Computed values

Li3UO4 (I4/mmm); PBEsol; cell parameter a 4.442 Å; lattice parameter c 8.377 Å; crystal density 6.486 g/cc; mean distance to the closest neighbouring atom 2.071 Å; min. O–1NN distance 2.002 Å; longest O–X distance (X = first-shell neighbor) 2.223 Å
rhombohedral Cd5PbSe6 (R3, No. 146); HSE06; cell parameter a 7.726 Å; lattice parameter c 21.28 Å; crystal density 5.629 g/cc; mean distance to the closest neighbouring atom 2.673 Å
tetragonal Nb4Ta3 (I4/mmm, No. 139), -2.4% biaxial strain parallel to (001); r2SCAN; cell parameter a 3.228 Å; lattice parameter c 23.75 Å; crystal density 12.28 g/cc; mean distance to the closest neighbouring atom 2.841 Å; min. Ta–1NN distance 2.844 Å; longest Ta–X distance (X = first-shell neighbor) 2.847 Å
tetragonal CoMn (P4/mmm, No. 123); PBEsol; cell parameter a 2.414 Å; lattice parameter c 3.471 Å; crystal density 9.345 g/cc; mean distance to the closest neighbouring atom 2.414 Å; Mn–neighbour distance averaged over the 12 closest atoms 2.428 Å
cubic AuGeSc (F-43m, No. 216); r2SCAN; cell parameter a 6.238 Å; crystal density 8.605 g/cc; mean distance to the closest neighbouring atom 2.701 Å; min. Sc–1NN distance 2.701 Å; longest Sc–X distance (X = first-shell neighbor) 2.701 Å
α-platinic oxide (P6_3mc, No. 186); r2SCAN+D3(BJ); cell parameter a 3.128 Å; lattice parameter c 8.308 Å; crystal density 10.71 g/cc; mean distance to the closest neighbouring atom 2.034 Å; min. Pt–1NN distance 2.034 Å; longest Pt–X distance (X = first-shell neighbor) 2.035 Å; vs measured: a = 3.1, c = 8.32 Å (powder); PtO2 (P-3m1): density 10.2 g/cm³
tetragonal CaCdCs2P2 (P-4m2, No. 115); r2SCAN; cell parameter a 4.764 Å; lattice parameter c 8.447 Å; crystal density 4.160 g/cc; mean distance to the closest neighbouring atom 3.113 Å
In5AlP4As2 (P3m1), +0.8% biaxial strain in the (0001) plane; HSE06; cell parameter a 4.197 Å; lattice parameter c 20.43 Å; crystal density 4.661 g/cc; mean distance to the closest neighbouring atom 2.533 Å; min. As–1NN distance 2.536 Å; longest As–X distance (X = first-shell neighbor) 2.656 Å
tetragonal CsLiMnTe2 (I-4m2, No. 119), -1.6% biaxial strain parallel to (001); HSE06 (remark: not the ground state); cell parameter a 4.541 Å; lattice parameter c 15.92 Å; crystal density 4.553 g/cc; mean distance to the closest neighbouring atom 3.023 Å; min. Cs–1NN distance 3.993 Å; longest Cs–X distance (X = first-shell neighbor) 3.993 Å
LaPdZnGe2 (I-4m2); r2SCAN; cell parameter a 4.266 Å; lattice parameter c 10.63 Å; crystal density 7.829 g/cc; mean distance to the closest neighbouring atom 2.683 Å; min. La–1NN distance 3.269 Å; longest La–X distance (X = first-shell neighbor) 3.407 Å
orthorhombic calcium metagermanate perovskite, -1.5% biaxial strain parallel to (100); r2SCAN; cell parameter a 5.344 Å; lattice parameter b 7.337 Å; lattice parameter c 5.182 Å; crystal density 5.254 g/cc; mean distance to the closest neighbouring atom 1.966 Å; min. Ca–1NN distance 2.299 Å; vs measured: CaGeO3 (Pnma): a = 5.27, b = 7.447, c = 5.261 Å (single crystal, 295 K, single-crystal X-ray diffraction, on the paper's own axes); unstrained CaGeO3 (perovskite, Pnma): density 5.17 g/cm³
antiperovskite Ca3SnO (Pm-3m), +1.5% biaxial strain in the (111) plane; HSE06; cell parameter a 4.869 Å; crystal density 3.669 g/cc; mean distance to the closest neighbouring atom 2.631 Å; min. Sn–1NN distance 3.420 Å; longest Sn–X distance (X = first-shell neighbor) 3.465 Å; strain along the (111) plane normal -0.465 %; vs measured: unstrained Ca3SnO (cubic antiperovskite, Pm-3m): a = 4.83 Å
orthorhombic InN4ScY2 (Pmmm, No. 47); HSE06; cell parameter a 3.362 Å; lattice parameter b 4.721 Å; lattice parameter c 6.702 Å; crystal density 6.145 g/cc; mean distance to the closest neighbouring atom 2.343 Å
tetragonal AuIn4PtSc6 (I4/mmm, No. 139); r2SCAN (remark: doubtful: the k-mesh, or the interpolation on it, may be too coarse); cell parameter a 4.742 Å; lattice parameter c 22.61 Å
Ti2GaN (P63/mmc); r2SCAN; cell parameter a 2.997 Å; lattice parameter c 13.25 Å; crystal density 5.782 g/cc; mean distance to the closest neighbouring atom 2.252 Å; min. NN distance for Ga 2.767 Å; vs measured: a = 3.003 Å (hexagonal), density 5.75 g/cm³ (hexagonal, from lattice parameters)
omega-zirconium; r2SCAN; cell parameter a 5.038 Å; lattice parameter c 3.159 Å; crystal density 6.547 g/cc; mean distance to the closest neighbouring atom 2.992 Å; vs measured: a = 5.036, c = 3.109 Å (ω (hexagonal), metastable after pressure release), density 6.59 g/cm³ (ω)
wurtzite gallium monophosphide; r2SCAN; cell parameter a 3.841 Å; lattice parameter c 6.335 Å; crystal density 4.131 g/cc; mean distance to the closest neighbouring atom 2.357 Å; Ga–neighbour distance averaged over the 4 closest atoms 2.360 Å; vs measured: GaP (P63mc): a = 3.839, c = 6.34 Å (nanostructure, powder X-ray diffraction); GaP (zincblende, F-43m): density 4138 kg/m³ (298 K)
orthorhombic Pb3Se2SnTe2 (Fmm2, No. 42); r2SCAN; cell parameter a 8.932 Å; lattice parameter b 12.67 Å; lattice parameter c 9.190 Å; crystal density 7.367 g/cc; mean distance to the closest neighbouring atom 3.009 Å
monoclinic ZnWO4 (zinc tungsten oxide) (P2/c, No. 13), uniaxially strained by -2.4% along [001]; r2SCAN; cell parameter a 4.714 Å; lattice parameter b 5.782 Å; lattice parameter c 4.795 Å; crystal density 7.961 g/cc; mean distance to the closest neighbouring atom 1.863 Å; min. W–1NN distance 1.789 Å; vs measured: ZnWO4 (monoclinic wolframite, P2/c): a = 4.684, b = 5.71, c = 4.922 Å (powder, diffraction, on the paper's own axes); unstrained ZnWO4 (P2/c): density 7.87 g/cm³
rhombohedral BeSeTeZn (R3m, No. 160), uniaxially strained by +1.5% along [1-100]; r2SCAN; cell parameter a 4.049 Å; lattice parameter c 19.50 Å; crystal density 5.104 g/cc; mean distance to the closest neighbouring atom 2.343 Å; min. Se–1NN distance 2.223 Å; longest Se–X distance (X = first-shell neighbor) 2.476 Å
AgPS (Pnma); HSE06; cell parameter a 12.02 Å; lattice parameter b 3.546 Å; lattice parameter c 5.917 Å; crystal density 4.501 g/cc; mean distance to the closest neighbouring atom 2.192 Å; min. Ag–1NN distance 2.444 Å
orthorhombic MoS2Se6Ti2W (Pmm2, No. 25), +2% biaxial strain parallel to (010); r2SCAN+D3(BJ); cell parameter a 3.389 Å; lattice parameter b 12.49 Å; lattice parameter c 5.971 Å; crystal density 6.002 g/cc; mean distance to the closest neighbouring atom 2.502 Å; min. W–1NN distance 2.536 Å
rhombohedral Cd4SSeTe2 (R3m, No. 160), -0.5% biaxial strain parallel to (0001); HSE06; cell parameter a 4.423 Å; lattice parameter c 43.83 Å; crystal density 5.474 g/cc; mean distance to the closest neighbouring atom 2.675 Å; min. Se–1NN distance 2.650 Å; longest Se–X distance (X = first-shell neighbor) 2.687 Å
beta-gallium mononitride, pressurized to 12 GPa; r2SCAN; cell parameter a 4.425 Å; crystal density 6.417 g/cc; mean distance to the closest neighbouring atom 1.916 Å; min. Ga–1NN distance 1.916 Å; longest Ga–X distance (X = first-shell neighbor) 1.916 Å; relative volume change -5.290 %; vs measured: GaN (cubic, F-43m) at ambient pressure: a = 4.51 Å; GaN (zincblende, F-43m) at ambient pressure: density 6.095 g/cm³